Simulation summary

In the lab, C7H4Cl2O (P21) shows a volume of 12.56 Å³/atom (120 K, diffraction). With SevenNet-l3i5+D3(BJ) (machine-learned potential), we obtain for C$_{7}$H$_{4}$Cl$_{2}$O (P2$_{1}$, no. 4) (remark: doubtful: it relaxed to a cell whose proportions differ from the given one's by over 8%) a mean atomic volume of 12.8 Å^3/atom.
Calculations on MgSr$_{2}$I$_{6}$ (C2/m, no. 12) with PET-MAD-S 1.6+D3(BJ) (machine-learned potential) yield a mean atomic volume of 41.4 Å^3/atom.